HSE06@PBE gives ordered GaSe₀.₅S₀.₅ (space group P-3m1) a calculated VBM–CBM gap of 2.01 eV.

PBE0@PBE gives the (010) face of Si₂N₂O (disilicon dinitride oxide) (space group Cmc2₁) (8.3 Å film) a calculated VBM–CBM gap of 5.15 eV.

Experiment gives bulk InGaS3 (P61) a band gap of 2.73 eV (imaging spectroscopic ellipsometry). vdW-DF-cx gives the (10-10) face of InGaS₃ (space group R32) (7.4 Å film) a calculated VBM–CBM gap of 1.44 eV.

DFT-PBEsol gives an ultrathin sheet of Hf₆Se₁₀TeS a calculated VBM–CBM gap of 0.49 eV.

PBEsol+D3(BJ) gives the (10-10) face of CdAl (space group R-3m) (3.4 Å film) a calculated VBM–CBM gap of 0.00 eV.

HSEsol gives a sheet of BiSbS3 (space group C2/m) (2 layers) a calculated VBM–CBM gap of 1.34 eV.

When VSi2 (P6222) is measured, the band gap is 0 eV (a metal, no gap). DFT-PBEsol predicts that C40 vanadium disilicide (space group P6₂22) has a calculated VBM–CBM gap of 0.00 eV.

PBE+D3 predicts that In₂AlGaO₆ (space group R3) has a calculated VBM–CBM gap of 2.29 eV.

r2SCAN+D3(BJ) predicts that BiSbBr6 (space group C2) has a calculated VBM–CBM gap of 2.56 eV.

PBE+D3(BJ) gives an ultrathin sheet of HfZr₂Se₅Te (space group Cm) (1 layer) a calculated VBM–CBM gap of 0.00 eV.

In experiments on MgO (Fm-3m), the band gap is 7.8 eV (direct). DFT (LDA) gives MgO (magnesia) (space group P4₂/mnm) a calculated VBM–CBM gap of 3.53 eV.

HSE06@PBE gives the (11-20) face of Li₄NCl (space group R-3m) (3.6 Å film) a calculated VBM–CBM gap of 1.90 eV.

Measurements on WSSe (P3m1) find an optical gap of 1.84 eV (film, 1 layer, photoluminescence band centre). PBE0@PBE predicts that WSSe (space group P-3m1) has a calculated VBM–CBM gap of 1.80 eV.

DFT-PBEsol predicts that the (001) face of orthorhombic barium diiodide (10.6 Å film) has a calculated VBM–CBM gap of 3.89 eV.

Measurements on bulk CsI3 (Pnma) find a band gap of 1.79 eV (single crystal). DFT-PBEsol predicts that the (010) surface of CsI3 (space group Pnma) (10.2 Å film) has a calculated VBM–CBM gap of 1.79 eV.

DFT-r2SCAN predicts that the (001) face of Ti₂Pd₃ (space group Cmcm) (6.9 Å film) has a calculated VBM–CBM gap of 0.00 eV.